Simulation summary

Crystal; Symmetry; System; Functional; Remark; Result; measured
α-Na2B4O7; P-1; -; LDA; -; volume per atom 10.8 Å³/atom; volume 10.13 Å³/atom (diffraction)
half-Heusler LiZnP; -; -; vdW-DF3-opt2; -; computed band-gap energy 1.27 eV; band gap 2.12 eV (95 K)
B1 LiCl; -; -; PBE0; -; bulk modulus B 34 GPa; bulk modulus 29.8 GPa
CrSb2; Pnnm; -; rVV10; in its own antiferromagnetic order; magnetic moment per atom 0.00 Bohr magnetons per atom; CrSb2 (I4/mcm): saturation moment per atom 0.4 μB (saturation moment)
chalcopyrite MgSiP2; I-42d; -; HSEsol; -; volume per atom 20.5 Å³/atom; volume 20.65 Å³/atom (diffraction)
LiBH4; Pnma; at the r2SCAN geometry; diffusion Monte Carlo; -; atomisation energy per atom 3.23 eV/atom; -
X2-Y2SiO5; -; -; B3LYP; -; ΔE_f -3.70 eV/atom; formation enthalpy -2868 kJ/mol (high-temperature drop solution calorimetry)
tetragonal TlSe; I4/mcm; -; PBE0; -; computed minimum direct energy gap 1.89 eV; smallest direct gap 1.05 eV (along c, polarised optical measurement)
calcite-type CoCO3; -; -; RPBE; -; local spin moment on Co 2.53 μB; -
Ag7PbP3S12; P21/c; -; SCAN; -; volume per atom 21.7 Å³/atom; volume 21.37 Å³/atom (293 K, diffraction)
C-type Dy2O3; -; -; r²SCAN; -; a-axis lattice constant 10.598 Å; a = 10.665 Å (X-ray powder diffraction)
wolframite-type MgWO4; P2/c; -; RPBE; -; volume per atom 11.7 Å³/atom; volume 11.00 Å³/atom (diffraction)
perovskite NaMnF3; -; -; HSE; -; "a-axis lattice constant 5.770 Å; unit cell dimension b 8.020 Å; cell parameter along the c axis 5.547 Å"; a = 5.747, b = 8.004, c = 5.548 Å (diffraction, on the paper's own axes)
perovskite KCoF3; Pm-3m; -; PBE+U; -; ΔE_f -2.66 eV/atom; -
Ti3O5(OH)2; C2/m; -; PBE+D3; -; ΔE_f -2.48 eV/atom; -
L12 TiRh3; -; -; r2SCAN+D3; -; ΔE_f -0.68 eV/atom; -
Mg2Cu; Fddd; -; LDA; -; volume per atom 16.8 Å³/atom; volume 18.22 Å³/atom (diffraction)
ZrI3; Pmmn; -; MACE-MPA-0 (a learned potential that was trained on PBE), at its own relaxed structure and not DFT's; in space group P6_3/mcm; volume per atom 44.1 Å³/atom; ZrI3 (P63/mcm): volume 37.78 Å³/atom (diffraction)
double perovskite Ba2MgWO6; Fm-3m; -; HSE; -; maximum phonon frequency at Γ with the non-analytical term correction 832 cm-1; -
CoSn-type RhPb; -; -; revPBE+D3; -; ΔE_f -0.01 eV/atom; formation enthalpy -33 kJ/mol (high-temperature direct synthesis calorimetry)
orthorhombic CaSiN2; -; -; PBE0; -; computed minimum direct energy gap 5.50 eV; optical gap 4.16 eV (orthorhombic, approximate value, diffuse reflection spectrum)
Ba3InS4Cl; I4/mcm; -; BLYP; -; computed band-gap energy 2.78 eV; -
BiSeI; Pnma; -; OFR2; -; computed band-gap energy 1.64 eV; optical gap 1.3 eV (light polarised E parallel to c)
CeNiC2; Amm2; -; AM05; -; bulk modulus B 169 GPa; -
VCl3; R-3; -; GGA-PBEsol; -; "a-axis lattice constant 5.910 Å; cell parameter along the c axis 18.305 Å"; a = 6.01, c = 17.34 Å (single crystal)
Ta; Im-3m; -; PET-OMat, Reuss's bound at 300 K, on a structure that the potential relaxed and DFT didn't; -; bulk modulus B 183 GPa; bulk modulus 200 GPa (bcc)
La3CuGeSe7; P63; -; BEEF-vdW; -; ΔE_f -1.43 eV/atom; -
δ-AlO(OH); Pmn21; -; r²SCAN; -; volume per atom 7.0 Å³/atom; volume 7.05 Å³/atom (diffraction)
matlockite-type BaClF; -; -; BEEF-vdW; -; volume per atom 24.7 Å³/atom; volume 23.56 Å³/atom (diffraction)
cubic BAs; F-43m; -; r²SCAN; -; computed band-gap energy 1.36 eV; band gap 1.82 eV (zincblende)
ω-WB2; -; -; vdW-DF-cx; -; ΔE_f -0.36 eV/atom; -
antifluorite Rb2O; -; -; B3LYP; -; computed band-gap energy 2.84 eV; -